Computed values

Formula & Space group & Case & Functional & Remark & Result & experiment \\
\hline
BSb & P3m1, No. 156 & - & LDA & - & lowest zone-center optical phonon frequency (negative if imaginary) 16.87 cm-1 & - \\
NaO4I & I41/a & -2.4% uniaxial strain along [110] & LDA & - & lowest zone-center optical phonon frequency (negative if imaginary) 89.65 cm-1 & - \\
HfSSe & - & atomically thin sheet, +0.75% biaxial strain in its plane & GGA-PBE & - & lowest zone-center optical phonon frequency (negative if imaginary) 103.9 cm-1 & - \\
AlAsBiIn & Pm, No. 6 & on the lattice of InAlAsSb & SevenNet-0 (machine-learned potential) & - & lowest zone-center optical phonon frequency (negative if imaginary) 32.93 cm-1 & - \\
AlBN2 & P3m1 & +4.5% biaxial strain in the (0001) plane & GGA-PBEsol & - & lowest zone-center optical phonon frequency (negative if imaginary) 292.3 cm-1; ε_∞ (isotropic average) 5.015 & - \\
1H-AlCaSi & P-6m2, No. 187 & +1.5% biaxial strain in the (0001) plane, other dimensions held & r²SCAN & - & lowest zone-center optical phonon frequency (negative if imaginary) 121.1 cm-1 & - \\
ordered Ge1.5Si1.5N4 & P-6, No. 174 & +2% biaxial strain in the (0001) plane, other dimensions held & PET-OMAD-S (machine-learned potential) & - & lowest zone-center optical phonon frequency (negative if imaginary) 134.1 cm-1 & - \\
AlLa2LuO6 & R-3, No. 148 & - & SevenNet-0+D3(BJ) (machine-learned potential) & - & lowest zone-center optical phonon frequency (negative if imaginary) 67.75 cm-1 & - \\
ordered AlP0.75As0.25 & Pmm2, No. 25 & - & PET-MAD-S 1.6 (machine-learned potential) & - & lowest zone-center optical phonon frequency (negative if imaginary) 103.8 cm-1 & - \\
ordered In0.75Al0.25P & R3m, No. 160 & +1% biaxial strain in the (0001) plane & GGA-PBEsol & - & lowest zone-center optical phonon frequency (negative if imaginary) 44.79 cm-1 & - \\
Al2FeLuO6 & R32, No. 155 & - & SevenNet-0 (machine-learned potential) & not the ground state & lowest zone-center optical phonon frequency (negative if imaginary) -239.1 cm-1 & - \\
Cd2Te3Zn & Imm2, No. 44 & - & MACE-MPA-0 (machine-learned potential) & - & lowest zone-center optical phonon frequency (negative if imaginary) 36.05 cm-1 & - \\
c-BN & - & -1% biaxial strain in the (001) plane & GGA-PBE & - & lowest zone-center optical phonon frequency (negative if imaginary) 1042 cm-1; ε_∞ (isotropic average) 4.600; static refractive index n(0) averaged over directions 2.145; n_e − n_o 0.016 & unstrained BN (F-43m): electronic permittivity = 4.5; unstrained BN (hexagonal layered (hBN), P63/mmc): size of the birefringence = 0.9 (single crystal, at 250 nm, optically negative, imaging spectroscopic ellipsometry); unstrained BN (zincblende, F-43m): refractive index = 2.117 (nominally at 540-590 nm) \\
alpha-quartz O2Si & P3221, No. 154 & -2.4% biaxial strain in the (0001) plane & GGA-PBE & - & lowest zone-center optical phonon frequency (negative if imaginary) 126.4 cm-1; ε_∞ (isotropic average) 2.476 & unstrained O2Si (α-quartz, P3121): electronic permittivity = 2.4 \\
ordered InP0.5As0.5 & P-4m2, No. 115 & - & SevenNet-l3i5+D3(BJ) (machine-learned potential) & - & lowest zone-center optical phonon frequency (negative if imaginary) 59.59 cm-1 & - \\
ferroelectric LiO3Ta & R3c, No. 161 & +2.4% biaxial strain in the (0001) plane & r²SCAN & - & lowest zone-center optical phonon frequency (negative if imaginary) 134.1 cm-1 & - \\
chalcopyrite AgAlSe2 & I-42d, No. 122 & -1.5% biaxial strain in the (110) plane & GGA-PBE & - & lowest zone-center optical phonon frequency (negative if imaginary) 24.23 cm-1 & - \\
Al3Cd & P-6m2, No. 187 & - & PET-MAD-S 1.6 (machine-learned potential) & - & lowest zone-center optical phonon frequency (negative if imaginary) 53.86 cm-1 & - \\
AlGa2P3 & P3m1, No. 156 & - & GGA-PBE & - & lowest zone-center optical phonon frequency (negative if imaginary) 72.10 cm-1; ε_∞ (isotropic average) 9.758 & - \\
Al2Cu4Pt & R3m, No. 160 & - & PET-OMAD-S (machine-learned potential) & - & lowest zone-center optical phonon frequency (negative if imaginary) 50.72 cm-1 & - \\
Mo2N3Ti & P-3m1, No. 164 & - & PET-OMat-S (machine-learned potential) & - & lowest zone-center optical phonon frequency (negative if imaginary) 92.66 cm-1 & - \\
Na2NbO6Ta & R3, No. 146 & - & SevenNet-l3i5 (machine-learned potential) & - & lowest zone-center optical phonon frequency (negative if imaginary) 71.36 cm-1 & - \\
Ge3Si5V2W2 & Pm, No. 6 & - & PET-MAD-S 1.6 (machine-learned potential) & - & lowest zone-center optical phonon frequency (negative if imaginary) 130.1 cm-1 & - \\
AlAs2Ga2N & P3m1, No. 156 & - & LDA & - & lowest zone-center optical phonon frequency (negative if imaginary) 53.08 cm-1 & - \\
InGaAlP3 & P3m1 & - & MACE-MPA-0 (machine-learned potential) & - & lowest zone-center optical phonon frequency (negative if imaginary) 63.79 cm-1 & - \\
O6Sc2SrTi & R3, No. 146 & - & rigid-ion Morse (force field) & - & lowest zone-center optical phonon frequency (negative if imaginary) 134.4 cm-1 & - \\
hexagonal close-packed Re & - & +0.8% uniaxial strain along [1-100] & GGA-PBE & doubtful & lowest zone-center optical phonon frequency (negative if imaginary) 87.03 cm-1 & - \\
rock-salt TiN & Fm-3m & -0.75% biaxial strain in the (110) plane & MEAM (force field) & - & lowest zone-center optical phonon frequency (negative if imaginary) 544.5 cm-1 & - \\
FeSeTe & Pmn21, No. 31 & -0.75% uniaxial strain along [010] & GGA-PBE & - & lowest zone-center optical phonon frequency (negative if imaginary) 122.0 cm-1 & - \\
InN3Sc2 & I4/mmm, No. 139 & -2.25% uniaxial strain along [001] & GGA-PBEsol & - & lowest zone-center optical phonon frequency (negative if imaginary) 132.0 cm-1 & - \\
Ge2SSe & - & sheet, +1% biaxial strain in its plane & GGA-PBEsol & - & lowest zone-center optical phonon frequency (negative if imaginary) 74.50 cm-1 & - \\
BaSnZr2O6 & Pmm2 & - & MACE-MPA-0 (machine-learned potential) & - & lowest zone-center optical phonon frequency (negative if imaginary) 24.86 cm-1 & - \\